Calculated properties

Compound & Symmetry & Case & Method & Remark & V/N [Å^3/atom] & experimental value \\
\hline
Pb2SnSiSb4 & I-4 & at 4.5 GPa & TM & - & 25.3 & - \\
CuAgAl$_{2}$Te$_{4}$ & P1 & +1% biaxial strain in the (001) plane & PBEsol & - & 28.9 & - \\
Zr$_{2}$TiCo$_{2}$Si$_{3}$ & Cmc2$_{1}$ & - & PET-MAD-S 1.6 (machine-learned potential) & - & 14.8 & - \\
BeHgPbSe$_{4}$ & I$\bar{4}$ & - & PBEsol & - & 26.2 & - \\
Rh$_{2}$Ni & C2/m & - & r2SCAN & - & 12.9 & - \\
TiNbAs & P4/nmm & - & PET-OMat-S (machine-learned potential) & - & 16.7 & - \\
antifluorite dimagnesium stannide & - & - & PBEsol & - & 25.5 & volume = 25.73 Å³/atom (diffraction) \\
C$_{2}$H$_{18}$CdN$_{2}$O$_{12}$S$_{2}$ & P$\bar{1}$ & -0.8% biaxial strain in the (001) plane & r2SCAN+D3(BJ) & doubtful: the cell isn't fully relaxed & 8.7 & unstrained C2H18CdN2O12S2 (P-1): volume = 9.09 Å³/atom (293 K, diffraction) \\
ordered Zr$_{2.5}$Ti$_{1.5}$CoAg$_{3}$ & I4mm & at 5 GPa & PET-OMat-S (machine-learned potential) & - & 17.2 & - \\
Au$_{2}$InSn & P4/mmm & - & PBEsol & - & 20.7 & - \\
WTaCo$_{8}$Al$_{2}$ & P3m1 & - & r2SCAN & doubtful & 12.2 & - \\
Mg$_{2}$PbCl$_{6}$ & P$\bar{3}$1m & +3% biaxial strain in the (0001) plane & PBEsol & - & 25.2 & - \\
NaLi$_{5}$O$_{6}$ & R32 & - & SevenNet-0 (machine-learned potential) & - & 9.6 & - \\
lead(II) titanate (PbTiO$_{3}$) & Amm2 & - & r2SCAN & - & 12.6 & PbTiO3 (P4mm): volume = 12.62 Å³/atom (298 K, diffraction) \\
MnPtP & P4/nmm & - & r2SCAN+rVV10 & doubtful & 15.2 & - \\
bismuth oxyselenide (Bi$_{2}$O$_{2}$Se) & I4/mmm & +1.5% uniaxial strain along [100] & PET-MAD-S 1.6 (machine-learned potential) & - & 18.7 & unstrained Bi2O2Se (I4/mmm): volume = 18.49 Å³/atom (diffraction) \\
Cu2Al3 & P-3m1 & +0.8% uniaxial strain along [1-100] & EAM (force field) & - & 13.8 & - \\
Ti$_{2}$NbMoS$_{8}$ & Pmm2 & +1% uniaxial strain along [100] & rev-vdW-DF2 & - & 18.8 & - \\
C$_{10}$H$_{6}$In$_{2}$F$_{4}$N$_{4}$ & C2/m & - & HSE06+D3 & - & 12.9 & - \\
Ta2TiSi2C5 & P3m1 & P3m1 order with 40% unlike pairs & r2SCAN & - & 12.4 & - \\
TaMnPt$_{6}$ & P4/mmm & - & r2SCAN & - & 15.3 & - \\
NiIn$_{5}$ & I4/mcm & +0.75% biaxial strain in the (001) plane & PBEsol & - & 21.6 & - \\
delafossite CuNbN$_{2}$ & - & - & PET-OMAD-S (machine-learned potential) & - & 12.2 & - \\
Mo$_{2}$IrPt$_{5}$ & Amm2 & -2% biaxial strain in the (001) plane & PET-OMat-S (machine-learned potential) & - & 15.1 & - \\
ordered ScZr$_{0.5}$Ti$_{0.5}$Co$_{2}$ & P4/mmm & +2.4% biaxial strain in the (100) plane & PBEsol & - & 14.7 & - \\
Ga$_{2}$Al$_{4}$As$_{3}$Sb$_{3}$ & P3m1 & - & r2SCAN+rVV10 & - & 25.9 & - \\
Co$_{4}$Cu$_{5}$Ni & P2/m & +1.6% uniaxial strain along [100] & r2SCAN & - & 11.3 & - \\
CuGaSeTe & R3m & - & r2SCAN & - & 25.0 & - \\
Lu$_{6}$O$_{3}$N$_{2}$ & C2/m & +1.5% biaxial strain in the (100) plane & r2SCAN & - & 14.5 & - \\
NaSr$_{3}$Pd & I4mm & - & HSE06 & - & 44.4 & - \\
ordered MgSnP$_{1.5}$As$_{0.5}$ & C2 & - & PBEsol & - & 25.5 & - \\
Ru2RhAl4 & R-3m & - & PBEsol & - & 14.6 & - \\